r2SCAN+rVV10 run on ottemannite S3Sn2 finished: ΔH_f = -0.52 eV/atom; vs experiment: formation enthalpy = -254 kJ/mol (at 298 K, by Knudsen effusion)
r2SCAN+rVV10 run on hexagonal YAlO3 in P63/mmc finished: ΔH_f = -3.58 eV/atom; vs experiment: YAlO3 (perovskite, Pnma): formation enthalpy = -1813.4 kJ/mol (298 K)
r2SCAN+rVV10 run on Au3Bi5Sb in P31m, trigonal finished: ΔH_f = 0.01 eV/atom
r²SCAN run on AuLaSn in P63mc, hexagonal finished: ΔH_f = -0.96 eV/atom